Simulation summary

crystal; space group; case; method; remark; result; lab value
Si6CSn2Ge3; C2; +1.6% biaxial strain in the (001) plane, other dimensions held; SCAN; doubtful: the gap is so narrow that the bands may be crossed or inverted; computed bandgap 0.06 eV; -
Cs2CaO2; P-3m1; -; HLE16; -; electron effective mass m* 0.84 m₀; -
Al3GaN3As; No. 6; -; PBEsol; -; DOS within ~0.2 eV of EF 0.074 states/eV per atom; -
Cu2InGaTe4; I-4; +2.25% biaxial strain in the (110) plane, other dimensions held; MACE-MPA-0 (machine-learned potential); -; frequency of the lowest Γ-point optical mode (negative values denote imaginary frequencies) 56.64 cm^-1; -
Cu2ZnGeTe4; I-42m; -3% uniaxial strain along [110]; r2SCAN; -; "strain energy Es 5.526 meV atom⁻¹; σ (uniaxial, tension positive) -2.187 GPa"; -
TaLaMg2O6; No. 148; -; SevenNet-0 (machine-learned potential); without LO-TO splitting; highest-frequency Γ mode without LO–TO splitting 734 cm^-1; -
ReV3; No. 225; -; r2SCAN; -; electron-phonon resistivity at 300 K 9.7 μΩ·cm; -
SrBa4Te5; No. 166; -; HSE06; -; computed bandgap 2.31 eV; -
PbK2F2Cl2; No. 139; -; PBEsol; -; "mh* (harmonic average over directions) 0.555 m₀; Voigt–Reuss–Hill shear modulus 11.12 GPa; polycrystalline Young's modulus (Hill) 29.18 GPa; elastic tensor component C11 70.24 GPa; elastic tensor component C12 13.48 GPa"; -
Nb4Co3Ir; I4/mmm; -; HSE12s; -; "DOS within ~0.4 eV of EF 0.854 states/eV per atom; largest normal-mode wavenumber at the simulation cell's Brillouin-zone center 278.1 cm^-1; E_mix (ref. NbIr and NbCo, both P4/mmm) 7.119 meV atom⁻¹"; -
NiTiSb; No. 129; -; PBEsol; -; frequency of the lowest Γ-point optical mode (negative values denote imaginary frequencies) 59.92 cm^-1; -
SnRuCa; No. 129; -; HSE12s; -; computed bandgap 0.00 eV; -
A15 Nb3Si; No. 223; +3% biaxial strain parallel to (001); r2SCAN; -; "DOS within ~0.2 eV of EF 1.177 states/eV per atom; strain energy Es 28.20 meV atom⁻¹; mean in-plane stress σ∥ (positive = tensile) 9.132 GPa"; -
Zr3TiO; Pm-3m; -; HISS; -; "Poisson's ratio νH in the Hill approximation 0.238; longitudinal wave speed cL in a polycrystal 6.587 km/s; shear sound speed (polycrystalline) 3.863 km/s; elastic-constant Debye temperature TD 487.7 K"; -
MnP-type WP; -; uniaxial strain ε = +2% along [100]; r2SCAN; -; computed bandgap 0.00 eV; unstrained WP (Pnma): band gap 0 eV (a metal, no gap)
Ir3Nb; No. 221; uniaxial strain ∥ [110]: +3%, transverse dimensions constant; OFR2; -; computed bandgap 0.00 eV; -
PbSr4Se5; No. 87; -; PBEsol; without LO-TO splitting; highest-frequency Γ mode without LO–TO splitting 149 cm^-1; -
Al3Ga2P5; No. 44; -; PBEsol; -; "Voigt–Reuss–Hill shear modulus 48.42 GPa; polycrystalline Young's modulus (Hill) 122.3 GPa; Poisson's ratio νH in the Hill approximation 0.263; empirical Vickers hardness estimate 7.312 GPa; longitudinal wave speed cL in a polycrystal 7.009 km/s"; -
CoSi2; I4/mcm; at 6 GPa; SCAN+rVV10; -; computed bandgap 0.00 eV; -
Ca2RbCsAs2; No. 99; -; LDA; -; computed lowest direct band-gap energy E_dir 1.593 eV; -
NbMoSe2Te2; P3m1; -; r2SCAN+rVV10; doubtful: two programs disagree under rVV10; DOS within ~0.2 eV of EF 0.184 states/eV per atom; -
TiAg4Te3S; No. 8; -; HSE06; -; computed lowest direct band-gap energy E_dir 1.892 eV; -
VTaZnO6; No. 1; -; PBEsol; -; volume per atom 14.2 A^3/atom; -
rutile GeO2; No. 136; -; PBEsol; -; computed bandgap 1.58 eV; band gap 4.68 eV (rutile)